Be₅Sb₂Te₄ (I4₁/amd, No. 141)
functional: r²SCAN
average volume per atom: 23.6 Å3/atom

AlCuSi₂P₄ (I4̄2m, No. 121)
functional: r²SCAN
E_form: -0.37 eV/atom

YAlSi2 (P-3m1)
functional: r²SCAN
volumetric mass density: 3.63 g/cc
energy relative to the most stable decomposition products: 13 meV atom⁻¹
energy of cohesion: 4.75 eV/atom
total density of states (TDOS) at E_F: 0.26 per eV per atom

AlZnRaSbTe₂ (P222₁, No. 17)
functional: G0W0 from r2SCAN
calculated electronic energy gap E_g in the G0W0 approximation: 1.72 eV

Y2Hf2Mo7O28 (C2/c)
functional: HSE06
calculated smallest valence-to-conduction band separation at the same k-point: 4.73 eV

WNb₂BaO₆ (P6̄2m, No. 189)
functional: r²SCAN
volumetric mass density: 6.79 g/cc
energy relative to the most stable decomposition products: 89 meV atom⁻¹
energy of cohesion: 6.70 eV/atom

NbCsTeO₆ (Ima2, No. 46), (100) facet
functional: r²SCAN
surface energy σ: 1.08 J m⁻²

Sn₂O₃ (R3̄, No. 148)
functional: HSE06
E_form: -1.47 eV/atom

TaCu₅Nd₂Ba₄O₁₄ (Pmm2, No. 25), (001) facet
functional: r²SCAN
surface energy σ: 1.02 J m⁻²

CdMgTe₂ (R32, No. 155)
functional: r2SCAN+rVV10
magnetization M: 0.00 μB/atom

CdCuLiSiSe₂S₂ (C2, No. 5)
functional: r2SCAN+rVV10
bulk modulus: 58 GPa

orthorhombic Mo₃Cr₂O₁₂
functional: r²SCAN
bulk modulus: 44 GPa
observed: Mo3Cr2O12 (monoclinic P2_1/a (alpha), P21/c): bulk modulus 28.7 GPa (high-pressure synchrotron powder XRD)

ReNaN₂ (P6̄m2, No. 187)
functional: r2SCANh
average volume per atom: 10.4 Å3/atom

Ti4V2O9 (P-3c1)
functional: HSE06
calculated smallest valence-to-conduction band separation at the same k-point: 1.37 eV
volumetric mass density: 4.69 g/cc
energy relative to the most stable decomposition products: 23 meV atom⁻¹

Sn₂CaSb₂ (R3̄m, No. 166)
functional: r2SCAN+rVV10
volumetric mass density: 5.69 g/cc
energy of cohesion: 3.41 eV/atom
total density of states (TDOS) at E_F: 0.061 per eV per atom

ZnBaO₂ (P3₁21, No. 152)
functional: r²SCAN
elastic shear modulus: 36 GPa
Young modulus: 96 GPa